First-principles data

With r2SCAN+rVV10, we obtain for InS (No. 194) a phononic thermal conductivity κph parallel to the crystallographic a axis at 300 K from the BTE at the r2SCAN level of 14.29 W/m-K, a lattice thermal conductivity along the b axis at 300 K (BTE, r2SCAN) of 14.29 W/m-K, a c-axis lattice thermal conductivity at 300 K from the Boltzmann transport equation with r2SCAN of 2.08 W/m-K, a Λ50 at 300 K (phonon BTE, r2SCAN) of 65.3 nm, an average lattice thermal conductivity κL at 300 K without isotope scattering (Boltzmann transport equation, r2SCAN) of 10.30 W/m-K and a four-phonon (4ph) share of scattering among the phonons responsible for heat transport at 300 K from the Peierls–Boltzmann equation in r2SCAN of 15.3 %.
With r2SCAN+U, we obtain for wilhelmkleinite (ZnFe2(AsO4)2(OH)2) a ρ of 4.32 g/cm^3 and an E_compound − E_competing phases of -14 meV atom⁻¹.
With DFT (r2SCAN), we obtain for Mg2Ga (P-62c) a ΔHf of -0.15 eV atom⁻¹. Measurements on it find a formation enthalpy of -35.1 kJ/mol (referred to solid Mg and solid Ga).
With DFT (r2SCAN), we obtain for Sr3In2P4 (No. 15) a phononic thermal conductivity κph parallel to the crystallographic a axis at 300 K from the BTE at the r2SCAN level of 1.27 W/m-K, a lattice thermal conductivity along the b axis at 300 K (BTE, r2SCAN) of 1.14 W/m-K, a c-axis lattice thermal conductivity at 300 K from the Boltzmann transport equation with r2SCAN of 1.15 W/m-K, a Λ50 at 300 K (phonon BTE, r2SCAN) of 22.4 nm, an average lattice thermal conductivity κL at 300 K without isotope scattering (Boltzmann transport equation, r2SCAN) of 1.19 W/m-K and a four-phonon (4ph) share of scattering among the phonons responsible for heat transport at 300 K from the Peierls–Boltzmann equation in r2SCAN of 20.7 %.
Calculations on Sr2SF2 (No. 164) with DFT (r2SCAN) yield a shear modulus of 35 GPa and a Young's modulus of 87 GPa.
With DFT (r2SCAN), we obtain for Y3CrO6 (R-3) a ΔHf of -3.51 eV atom⁻¹.
With r2SCAN+rVV10, we obtain for teepleite (Na2[B(OH)4]Cl) a net magnetic moment μ of 0.00 μ_B/atom.
With DFT (r2SCAN), we obtain for Hf2Pd (I4/mmm) a volume of 19.3 A^3/atom. In experiments on Hf2Pd (I4/mmm), the volume is 19.48 Å³/atom (diffraction).
With DFT (r2SCAN), we obtain for Cd2GeSiP4 (No. 82) a ρ of 4.27 g/cm^3, an E_compound − E_competing phases of 0 meV atom⁻¹ and an atomization energy per atom of 3.26 eV atom⁻¹.
Calculations on Ta4NbB6 (No. 65) with DFT (r2SCAN) yield a ρ of 12.47 g/cm^3, an E_compound − E_competing phases of 0 meV atom⁻¹, an atomization energy per atom of 7.71 eV atom⁻¹ and a Fermi-level density of states of 0.23 per eV per atom.
With phonons alone in r2SCAN, at 300 K, we obtain for MoP (No. 62) a r2SCAN electron mean free path at 300 K, including any spin-orbit correction of 4.0 nm and a phonon-limited electrical resistivity at 300 K (r2SCAN, including any spin-orbit correction) of 42.76 uOhm cm.
Calculations on TiV3O9 (Cc) with r2SCAN+U yield a ρ of 2.85 g/cm^3 and an E_compound − E_competing phases of 46 meV atom⁻¹.
With r2SCANh, of the electrons alone, at long wavelengths, we obtain for In2TiO5 (No. 62) a Δn of 0.120 and a n of 2.159.
With hybrid DFT (HSE06), we obtain for Aurivillius-phase CaBi2Ta2O9 (No. 36) a calculated electronic band gap of 4.30 eV.
Calculations on columbite-type NiNb2O6 with r2SCAN+U yield a calculated direct band gap of 3.54 eV and a calculated Eg (with SOC) of 3.16 eV. As measured, it has a band gap of 2.2 eV (columbite-type orthorhombic).
Calculations on Mo2SeS3 (No. 11) with r2SCAN+rVV10 yield a bulk modulus of 55 GPa.
With DFT (r2SCAN), we obtain for ScZrBi (No. 139) a Fermi velocity (RMS average) of 3.10 10⁵ m/s, a plasma frequency along the a axis of 3.67 eV, a plasma frequency ωp along b of 3.67 eV and a plasma frequency ωp along c of 2.44 eV.
Calculations on ZnGaAlS4 (No. 82) with DFT (r2SCAN) yield a volume of 20.9 A^3/atom.
Calculations on LiGdCl4 (No. 88) with r2SCAN+rVV10 (remark: the magnetic order is undecided) yield a net magnetic moment μ of 1.17 μ_B/atom.
Calculations on half-Heusler LiZnP with HSEsol yield a net magnetic moment μ of 0.00 μ_B/atom.
With AMSET without the carriers' screening of phonons (r2SCAN's bands fitted to HSE06's, with spin-orbit coupling), we obtain for As2S5 (Fdd2) a relative contribution of polar optical phonons to hole scattering in the pure crystal at 600 K of 83 %, an AMSET peak σS² along the most favorable axis divided by σS² along the least favorable axis at equal p-type doping and 600 K of 2.5, a p-type PF_max (AMSET, best axis, 600 K) of 6.1 μW/(cm K²), an AMSET electrical conductivity at 600 K for a hole concentration of 10¹⁹ cm⁻³ of 3 S/cm and an AMSET carrier mobility at a p-type doping level of 10¹⁹ cm⁻³ and T = 600 K of 2 cm²/Vs.
With r2SCAN+rVV10, we obtain for Hg2Zn2TeSe3 (No. 5) a shear modulus of 20 GPa and a Young's modulus of 53 GPa.
With hybrid DFT (HSE06), we obtain for Hg2CdSe3 (No. 9) (temperature: 300) a phonon thermal conductivity in the direction of highest conductivity at 300 K from HSE06 Boltzmann transport calculations of 0.91 W/m-K, a HSE06-BTE average κ_lat at 300 K with no isotope scattering of 0.86 W/m-K, a fraction of the scattering of heat-carrying phonons arising from four-phonon (4ph) processes in an HSE06 Boltzmann transport calculation at 300 K of 34.0 %, a mean free path above which phonons carry half of the heat at 300 K (Boltzmann transport, HSE06) of 39.5 nm, a phonon thermal conductivity along a at 300 K from the BTE with HSE06 force constants of 0.91 W/m-K and a BTE-calculated LTC along the b axis at 300 K using HSE06 of 0.79 W/m-K.
With Meep, on r2SCAN with the gap of HSE06, we obtain for thortveitite (Sc2Si2O7) (C2/m) a 193 nm extinction ratio as a wire-grid polarizer of 0.1 dB and a wire-grid transmission for the passed polarisation at 193 nm of 95 %.
Calculations on BaAgP (P63/mmc) with r2SCAN+rVV10 yield a net magnetic moment μ of 0.00 μ_B/atom.
With DFT (r2SCAN), we obtain for the (40-1) surface of Th5Rh2 (C2/c) a surface energy γ of 1.31 J/m2.
With MPB, on r2SCAN with the gap of HSE06, we obtain for Ca2LaTaO6 (No. 7) a short-wavelength limit of anomalous group-velocity dispersion in a waveguide of 583 nm.
Calculations on La4IrSe3 (Cmmm) with DFT (r2SCAN) yield an ωp,mid/ωp,max (principal values) of 0.93, a fraction of incident solar radiation absorbed by a flat surface of 63 %, a luminous transmittance in daylight (10 nm film) of 61 %, a plasmonic quality factor −ε1/ε2 at 633 nm of 0.00, a reflectance R at λ = 633 nm of 21 % and a reflectance difference between polarizations at 633 nm of 3 points.
With DFT (r2SCAN), we obtain for wurtzite-kesterite Ag2ZnSiS4 a ΔHf of -0.61 eV atom⁻¹.
With Boltzmann equation in the hybrid HSE06+D3, we obtain for Bi10Te3 (R-3m) (remark: relaxed again to a c axis 7% shorter than its try's) a relative weight of the Wigner coherence term in κ_lat at 300 K (BTE with the HSE06 hybrid functional) of 7.23 % and an average frequency-normalised phonon broadening at 300 K at the HSE06 level of 1.3 %.
With Meep, on r2SCAN, we obtain for Mn3Zn11 (Immm) a 365 nm extinction ratio as a wire-grid polarizer of 29.3 dB and a wire-grid transmission for the passed polarisation at 365 nm of 71 %.
Calculations on the (0001) surface of Hf2TaMn3 (P-3m1) (no spin) with DFT-PBEsol yield a work function φ of 3.73 eV.